Q: What does r2SCAN+U give for Ba2CoGe2O7 (P-421m)?
A: The ∂E$_g$/∂p is 7.8 meV/GPa, the calculated band gap volume deformation potential is -0.64 eV, the calculated V(∂E$_g$^dir/∂V) is -0.53 eV, the relative change in magnetic moment per unit volumetric strain, (dM/M)/(dV/V) is 0.01 and the bulk modulus (K) is 82.6 GPa.

Q: What does DFT-r2SCAN give for ScRhO3 (Pnma)?
A: The ∂E$_g$/∂p is 26.8 meV/GPa, the calculated band gap volume deformation potential is -5.31 eV, the calculated V(∂E$_g$^dir/∂V) is -3.29 eV and the bulk modulus (K) is 198 GPa.

Task: estimate the DFT-r2SCAN result for TbPS (Pnma) (remark: 4f levels left out).
Answer: ∂E$_g$/∂p -22.8 meV/GPa, calculated band gap volume deformation potential 1.99 eV and bulk modulus (K) 87.5 GPa

Q: What does r2SCAN+rVV10 give for Ga$_2$CrS$_4$ (P$\bar{1}$)?
A: The ∂E$_g$/∂p is 33.8 meV/GPa, the calculated band gap volume deformation potential is -1.27 eV, the calculated V(∂E$_g$^dir/∂V) is -0.56 eV, the relative change in magnetic moment per unit volumetric strain, (dM/M)/(dV/V) is 0.10 and the bulk modulus (K) is 37.6 GPa.

Q: What does DFT-r2SCAN give for Ba3LaAl2O8 (P2/c)?
A: The ∂E$_g$/∂p is 74.5 meV/GPa, the calculated band gap volume deformation potential is -5.66 eV, the calculated V(∂E$_g$^dir/∂V) is -5.18 eV, the relative change in magnetic moment per unit volumetric strain, (dM/M)/(dV/V) is 0.06 and the bulk modulus (K) is 76.0 GPa.

Q: What does r2SCAN+rVV10 give for Ba$_4$CaS$_5$ (R$\bar{3}$m)?
A: The ∂E$_g$/∂p is -36.8 meV/GPa, the calculated band gap volume deformation potential is 1.80 eV, the calculated V(∂E$_g$^dir/∂V) is 2.12 eV and the bulk modulus (K) is 48.9 GPa.

Q: What does DFT-r2SCAN give for Ba2ScHO3 (I4mm)?
A: The ∂E$_g$/∂p is -25.3 meV/GPa, the calculated band gap volume deformation potential is 2.02 eV, the calculated V(∂E$_g$^dir/∂V) is 1.57 eV and the bulk modulus (K) is 79.8 GPa.

Q: What does DFT-r2SCAN give for Sr$_2$RhTaO$_6$ (Fm$\bar{3}$m)?
A: The ∂E$_g$/∂p is 22.8 meV/GPa, the calculated band gap volume deformation potential is -4.31 eV, the calculated V(∂E$_g$^dir/∂V) is -4.37 eV and the bulk modulus (K) is 189 GPa.

Task: estimate the r2SCAN+rVV10 result for PbS$_2$O$_3$ (Pbca).
Answer: ∂E$_g$/∂p 16.7 meV/GPa, calculated band gap volume deformation potential -0.71 eV, calculated V(∂E$_g$^dir/∂V) -0.39 eV and bulk modulus (K) 42.6 GPa

Task: estimate the r2SCAN+U result for SrVO$_3$ (P$\bar{1}$).
Answer: ∂E$_g$/∂p 1.8 meV/GPa, calculated band gap volume deformation potential -0.11 eV, calculated V(∂E$_g$^dir/∂V) -0.11 eV, relative change in magnetic moment per unit volumetric strain, (dM/M)/(dV/V) 0.07 and bulk modulus (K) 62.6 GPa

Task: estimate the r2SCAN+U result for MnGe$_2$O$_6$ (C2/c).
Answer: ∂E$_g$/∂p 35.8 meV/GPa, calculated band gap volume deformation potential -4.03 eV, calculated V(∂E$_g$^dir/∂V) -3.81 eV, relative change in magnetic moment per unit volumetric strain, (dM/M)/(dV/V) 0.28 and bulk modulus (K) 113 GPa

Q: What does r2SCAN+rVV10 give for Cu$_5$(NH$_3$)$_4$(CN)$_6$ (P2$_1$/c)?
A: The ∂E$_g$/∂p is 65.7 meV/GPa, the calculated band gap volume deformation potential is -1.45 eV, the calculated V(∂E$_g$^dir/∂V) is -1.68 eV and the bulk modulus (K) is 22.0 GPa.

Task: estimate the DFT-r2SCAN result for BeAl$_2$SiN$_4$ (I$\bar{4}$2m).
Answer: ∂E$_g$/∂p 0.7 meV/GPa, calculated band gap volume deformation potential -0.15 eV, calculated V(∂E$_g$^dir/∂V) -0.15 eV and bulk modulus (K) 219 GPa

Task: estimate the r2SCAN+rVV10 result for BaSi$_2$S$_5$ (Fd$\bar{3}$m).
Answer: ∂E$_g$/∂p -24.0 meV/GPa, calculated band gap volume deformation potential 0.85 eV, calculated V(∂E$_g$^dir/∂V) 0.34 eV and bulk modulus (K) 35.6 GPa

Q: What does r2SCAN+rVV10 give for BaHfSe3 (P-1)?
A: The ∂E$_g$/∂p is -171 meV/GPa, the calculated band gap volume deformation potential is 6.41 eV, the calculated V(∂E$_g$^dir/∂V) is 6.41 eV and the bulk modulus (K) is 37.4 GPa.

Task: estimate the r2SCAN+rVV10 result for C$_6$H$_4$BO$_2$Cl (C2/c).
Answer: ∂E$_g$/∂p -262 meV/GPa, calculated band gap volume deformation potential 2.88 eV, calculated V(∂E$_g$^dir/∂V) 3.17 eV and bulk modulus (K) 11.0 GPa

Task: estimate the DFT-r2SCAN result for BaRh2O4 (Pmmn).
Answer: ∂E$_g$/∂p 13.7 meV/GPa, calculated band gap volume deformation potential -1.80 eV, calculated V(∂E$_g$^dir/∂V) -0.85 eV and bulk modulus (K) 131 GPa

Task: estimate the r2SCAN+U result for SrNi$_2$(PO$_4$)$_2$·2H$_2$O (C2/m).
Answer: ∂E$_g$/∂p 27.9 meV/GPa, calculated band gap volume deformation potential -3.02 eV, calculated V(∂E$_g$^dir/∂V) -3.02 eV, relative change in magnetic moment per unit volumetric strain, (dM/M)/(dV/V) -0.01 and bulk modulus (K) 108 GPa

Q: What does r2SCAN+rVV10 give for C10H15CaNO9P2 (P-1)?
A: The ∂E$_g$/∂p is 17.8 meV/GPa, the calculated band gap volume deformation potential is -0.46 eV, the calculated V(∂E$_g$^dir/∂V) is -0.64 eV and the bulk modulus (K) is 26.1 GPa.

Q: What does DFT-r2SCAN give for CsTa(PO4)2 (C2/m)?
A: The ∂E$_g$/∂p is 43.0 meV/GPa, the calculated band gap volume deformation potential is -1.07 eV, the calculated V(∂E$_g$^dir/∂V) is -1.58 eV and the bulk modulus (K) is 24.9 GPa.

Q: What does r2SCAN+rVV10 give for Ca$_2$HfSe$_4$ (Pbam)?
A: The ∂E$_g$/∂p is -52.1 meV/GPa, the calculated band gap volume deformation potential is 2.88 eV, the calculated V(∂E$_g$^dir/∂V) is 2.88 eV and the bulk modulus (K) is 55.2 GPa.

Task: estimate the r2SCAN+rVV10 result for C$_{18}$H$_{20}$Cl$_6$N$_2$O$_2$Pt (P$\bar{1}$).
Answer: ∂E$_g$/∂p -28.5 meV/GPa, calculated band gap volume deformation potential 0.36 eV, calculated V(∂E$_g$^dir/∂V) 0.00 eV and bulk modulus (K) 12.7 GPa

Task: estimate the DFT-r2SCAN result for LaYZr$_2$O$_7$ (Imma).
Answer: ∂E$_g$/∂p -10.4 meV/GPa, calculated band gap volume deformation potential 1.80 eV, calculated V(∂E$_g$^dir/∂V) 1.80 eV and bulk modulus (K) 173 GPa

Q: What does r2SCAN+rVV10 give for BaAg$_2$(CO$_3$)$_2$ (P$\bar{3}$)?
A: The ∂E$_g$/∂p is 70.0 meV/GPa, the calculated band gap volume deformation potential is -2.48 eV, the calculated V(∂E$_g$^dir/∂V) is -2.46 eV and the bulk modulus (K) is 35.4 GPa.

Task: estimate the r2SCAN+rVV10 result for KPb$_2$(CO$_3$)$_2$F (P6$_3$/mmc).
Answer: ∂E$_g$/∂p 11.6 meV/GPa, calculated band gap volume deformation potential -0.65 eV, calculated V(∂E$_g$^dir/∂V) -4.22 eV and bulk modulus (K) 56.4 GPa

Task: estimate the r2SCAN+rVV10 result for PtTiF6 (C2/m).
Answer: ∂E$_g$/∂p -38.3 meV/GPa, calculated band gap volume deformation potential 1.21 eV, calculated V(∂E$_g$^dir/∂V) 0.70 eV and bulk modulus (K) 31.5 GPa

Task: estimate the r2SCAN+U result for rutile FeF$_2$ (P4$_2$/mnm).
Answer: ∂E$_g$/∂p 17.8 meV/GPa, calculated band gap volume deformation potential -1.91 eV, calculated V(∂E$_g$^dir/∂V) -1.81 eV, relative change in magnetic moment per unit volumetric strain, (dM/M)/(dV/V) 0.06 and bulk modulus (K) 107 GPa
In experiments on FeF2 (P42/mnm), the bulk modulus is 100 GPa.

Q: What does DFT-r2SCAN give for hexagonal Dy(OH)$_3$ (remark: 4f levels left out)?
A: The ∂E$_g$/∂p is 30.5 meV/GPa, the calculated band gap volume deformation potential is -2.56 eV, the calculated V(∂E$_g$^dir/∂V) is -2.56 eV and the bulk modulus (K) is 83.9 GPa.

Task: estimate the r2SCAN+rVV10 result for C$_{12}$H$_{11}$IO$_4$ (P$\bar{1}$).
Answer: ∂E$_g$/∂p -146 meV/GPa, calculated band gap volume deformation potential 1.57 eV, calculated V(∂E$_g$^dir/∂V) 1.11 eV and bulk modulus (K) 10.8 GPa

Task: estimate the r2SCAN+rVV10 result for Al2SnSe4 (Cccm).
Answer: ∂E$_g$/∂p -31.6 meV/GPa, calculated band gap volume deformation potential 1.25 eV, calculated V(∂E$_g$^dir/∂V) 1.25 eV and bulk modulus (K) 39.5 GPa

Task: estimate the r2SCAN+rVV10 result for C$_{22}$H$_{16}$CoN$_{14}$S$_2$ (P$\bar{1}$).
Answer: ∂E$_g$/∂p -26.0 meV/GPa, calculated band gap volume deformation potential 0.38 eV, calculated V(∂E$_g$^dir/∂V) 0.37 eV, relative change in magnetic moment per unit volumetric strain, (dM/M)/(dV/V) -0.01 and bulk modulus (K) 14.7 GPa

Task: estimate the r2SCAN+U+rVV10 result for cubic perovskite TlMnCl$_3$.
Answer: ∂E$_g$/∂p -65.8 meV/GPa, calculated band gap volume deformation potential 2.73 eV, calculated V(∂E$_g$^dir/∂V) 2.41 eV, relative change in magnetic moment per unit volumetric strain, (dM/M)/(dV/V) 0.13 and bulk modulus (K) 41.4 GPa